DFT results

r2SCAN gives K₂AgNbS₄ in Fddd a crystal density of 3.027 g/cm³, a mean nearest-neighbour (NN) spacing of 2.589 angstrom, an a-axis lattice constant of 5.917 angstrom, a cell parameter along the b axis of 13.29 angstrom, a cell parameter along the c axis of 22.73 angstrom and an average nearest-neighbor distance at the 4-coordinate Nb site of 2.292 angstrom. Measurements on it find a = 5.913, b = 13.201, c = 22.645 Å (diffraction, on the paper's own axes). rev-vdW-DF2 predicts that ordered WSe₀.₅Te₁.₅ in P3m1 has a crystal density of 9.503 g/cm³, a mean nearest-neighbour (NN) spacing of 2.677 angstrom, an a-axis lattice constant of 3.475 angstrom, a cell parameter along the c axis of 13.86 angstrom and an average nearest-neighbor distance at the 6-coordinate W site of 2.691 angstrom. LDA gives In2Al2NAs3 in R3m a crystal density of 5.005 g/cm³, a mean nearest-neighbour (NN) spacing of 2.337 angstrom, an a-axis lattice constant of 3.926 angstrom, a cell parameter along the c axis of 38.95 angstrom and an average nearest-neighbor distance at the 4-coordinate N site of 2.282 angstrom. PBEsol predicts that ZrWN₂ in P3̄m1 has a crystal density of 11.56 g/cm³, a mean nearest-neighbour (NN) spacing of 2.208 angstrom, an a-axis lattice constant of 2.923 angstrom, a cell parameter along the c axis of 5.885 angstrom and an average nearest-neighbor distance at the 6-coordinate W site of 2.177 angstrom.